First-principles data

formula; symmetry; method; result; measured
wurtzite InP; -; LDA; conduction-band effective mass 0.05 mₑ; InP (P63mc): electron mass = 0.078 m_e (nanostructure, along c, magneto-photoluminescence up to 29 T)
rock-salt SnS; Fm-3m; r²SCAN; "density ρ 5.106 g/cm^3; average distance from each atom to its closest neighbor 2.905 angstrom; cell parameter a 5.810 angstrom; Sn-site bond length averaged over the 6 nearest neighbours 2.905 angstrom"; "a = 5.8 Å (diffraction); SnS (Pnma): density = 5.08 g/cm³ (288 to 298 K)"